Computed values

With AM05, we obtain for wolframite-type gallium tantalate (under biaxial strain of +1% in the (010) plane) a calculated Eg^dir of 3.531 eV. With DD-r2SCANH, we obtain for ordered Cs0.5Rb0.5BrI2 (R-3m, no. 166) a calculated Eg^dir of 3.453 eV. Calculations on HfMnIrSn (F-43m, no. 216) with PBE0 yield a calculated Eg^dir of 2.504 eV. Calculations on C3IN (P2_1/m, no. 11) (under an applied pressure of 3 GPa) with GLLB-SC yield a calculated Eg^dir of 4.240 eV. With DFT-HSE06, we obtain for LuSF (R-3m, no. 166) (under +1.12% shear between [0001] and [11-20]) a calculated Eg^dir of 4.307 eV and a harmonic mean of the directional hole effective masses of 0.536 m_e. Calculations on CdSbO2F (P2_1/m, no. 11) (uniaxial strain ε = -1% along [010]) with HSE06+D3 yield a calculated Eg^dir of 3.164 eV, a harmonic mean of the directional hole effective masses of 0.797 m_e, an E_strained − E_unstrained of 0.474 meV atom⁻¹ and a stress along the uniaxial loading direction (positive for tension) of -0.999 GPa. Calculations on ordered Hf0.75Ti0.25O2 (R-3m, no. 166) (under an applied pressure of 12 GPa) with DFT-HSE06 yield a calculated Eg^dir of 3.810 eV. With DD-RSH-CAM, we obtain for Li8ZrSnO8 (Amm2, no. 38) a calculated Eg^dir of 6.963 eV. Calculations on wolframite-type MgWO4 (P2/c) (-0.5% biaxial strain in the (001) plane) with BLYP yield a calculated Eg^dir of 3.442 eV. Measurements on unstrained MgWO4 (wolframite, monoclinic, P2/c) find a band gap of 4.06 eV. With DFT-r2SCAN, we obtain for Ca2SnZnO4 (P2/m) (at 16 GPa) a calculated Eg^dir of 1.331 eV. Calculations on Ga5N3O3 (Pmm2, no. 25) (constrained to the Al5N3O3 lattice) with GW (G₀W₀@r2SCAN) yield a calculated Eg^dir of 3.822 eV. Calculations on AgAlS2 (P3m1) with DFT-PBEsol yield a calculated Eg^dir of 1.873 eV. Experiment gives AgAlS2 (I-42d) a band gap of 3.19 eV (single crystal, 300 K, thermoreflectance).